Computed values

compound & symmetry & case & method & result & measured \\
\hline
SnTe (tin(II) telluride) & R-3m, No. 166 & at the lattice parameters of GeTe & LDA & Hill-averaged shear modulus G_H 37.02 GPa; E_Hill 97.83 GPa; Poisson's ratio (Voigt–Reuss–Hill average) 0.321; aggregate compressional wave velocity V_P 4.229 km s⁻¹; aggregate shear-wave velocity V_S 2.171 km s⁻¹; θ_D^el 244.2 K & unstrained SnTe (Fm-3m): shear modulus 20.8 GPa (isotropic average of measured elastic constants), Young's modulus 51.2 GPa (ultrasonic pulse echo), Poisson's ratio 0.3 (ultrasonic pulse echo), longitudinal speed of sound 3005 m/s, transverse speed of sound 1838 m/s; unstrained SnTe (cubic NaCl, Fm-3m): Debye temperature 175 K (calorimetric, 3-D Debye fit to heat capacity, 50 K to room temperature) \\
Fe2Co3Ni3 & P4mm, No. 99 & - & MACE-MPA-0 (machine-learned potential) & Hill-averaged shear modulus G_H 80.48 GPa; E_Hill 209.8 GPa; C11 232.1 GPa; C12 148.2 GPa; C13 148.0 GPa; C33 251.2 GPa & - \\
Ru3NiGeSi3 & Pm, No. 6 & - & PET-OMat-S (machine-learned potential) & Hill-averaged shear modulus G_H 92.87 GPa; E_Hill 240.0 GPa & - \\
Co2FeAl & Fm-3m, No. 225 & - & EAM (force field) & Hill-averaged shear modulus G_H 65.32 GPa; E_Hill 174.1 GPa; C11 220.1 GPa; C12 150.0 GPa; C44 98.98 GPa; Poisson's ratio (Voigt–Reuss–Hill average) 0.333 & - \\